DFT-PBEsol predicts that ordered Cd2SnSe1.5S2.5 (Pm, no. 6) has a formation enthalpy of -0.47 eV atom⁻¹. SOGGA gives SrAuZn (Pnma) a formation enthalpy of -0.49 eV atom⁻¹. DFT-HSE06 predicts that FeCoPt4Ni2 (I4/mmm, no. 139) (remark: doubtful: it includes the strain energy of another functional's geometry) has a formation enthalpy of -0.42 eV atom⁻¹. optB86b-vdW gives Nb2V2B3 (C2/m, no. 12) (remark: doubtful: it includes the strain energy of another functional's geometry) a formation enthalpy of -0.37 eV atom⁻¹. DFT-r2SCAN predicts that TaPd3 (P63/mmc) has a formation enthalpy of -0.45 eV atom⁻¹. In experiments on TaPd3 (I4/mmm), the formation enthalpy is -144.4 kJ/mol (direct synthesis calorimetry at 1473 K). DFT-r2SCAN predicts that Hf3Co2Si3 (Cmcm, no. 63) has a formation enthalpy of -0.82 eV atom⁻¹. PET-MAD-S 1.6+D3(BJ) (machine-learned potential) gives LuInI6 (C2, no. 5) a formation enthalpy of -1.36 eV atom⁻¹. DFT-HSE06 gives AgZnTe2 (I-42d, no. 122) (remark: doubtful: it includes the strain energy of another functional's geometry) a formation enthalpy of -0.23 eV atom⁻¹. DFT (LDA) gives SrZrSe3 (Pnma, no. 62) (remark: doubtful: it includes the strain energy of another functional's geometry) a formation enthalpy of -1.64 eV atom⁻¹. DFT (LDA) predicts that Ga2GeO5 (Cmcm) (remark: doubtful: it includes the strain energy of another functional's geometry) has a formation enthalpy of -2.03 eV atom⁻¹. DFT-PBEsol gives Ta12OsRu3 (I4/mmm) a formation enthalpy of -0.25 eV atom⁻¹. DFT (LDA) predicts that ScAgZnAl (F-43m) (remark: doubtful: it includes the strain energy of another functional's geometry) has a formation enthalpy of -0.39 eV atom⁻¹. DFT-PBEsol predicts that InGa4Te7 (Pmn21) has a formation enthalpy of -0.21 eV atom⁻¹. vdW-DF3-opt2 gives Zr4TiIn3 (I4/mmm) (remark: doubtful: it includes the strain energy of another functional's geometry) a formation enthalpy of -0.27 eV atom⁻¹. WC gives ordered Ba1.5Sr1.5LaIn4 (I4/mmm, no. 139) (remark: doubtful: it includes the strain energy of another functional's geometry) a formation enthalpy of -0.52 eV atom⁻¹. DFT-HSE06 gives Pt3Al (P4/mbm) (remark: doubtful: it includes the strain energy of another functional's geometry) a formation enthalpy of -0.86 eV atom⁻¹. In the lab, it shows a formation enthalpy of -280 kJ/mol (quoted from the de Boer 1988 and Pretorius 1991 compilations). vdW-DF3-opt1 gives Li2NbVSe4 (P-6m2, no. 187) (remark: doubtful: it includes the strain energy of another functional's geometry) a formation enthalpy of -1.10 eV atom⁻¹. r²SCAN+D3(BJ) predicts that CdSiPAs (Cc, no. 9) (remark: doubtful: it includes the strain energy of another functional's geometry) has a formation enthalpy of -0.23 eV atom⁻¹. DFT-r2SCAN predicts that Ti2PdGe2 (P4/mbm, no. 127) has a formation enthalpy of -0.64 eV atom⁻¹. PET-MAD-S 1.6 (machine-learned potential) predicts that ordered Ba0.5Ca0.5Te2 (P4/nbm, no. 125) has a formation enthalpy of -1.35 eV atom⁻¹. DFT-r2SCAN predicts that ZrCr6P4 (P-6m2, no. 187) has a formation enthalpy of -0.43 eV atom⁻¹. r²SCAN-L predicts that Ag5PdAl (P1, no. 1) (remark: doubtful: it includes the strain energy of another functional's geometry) has a formation enthalpy of -0.09 eV atom⁻¹. rev-vdW-DF2 gives NbMo2S5Se (Cm, no. 8) a formation enthalpy of -1.04 eV atom⁻¹. BEEF-vdW predicts that Pt4Au4MgAg7 (R3m, no. 160) (remark: doubtful: it includes the strain energy of another functional's geometry) has a formation enthalpy of -0.09 eV atom⁻¹.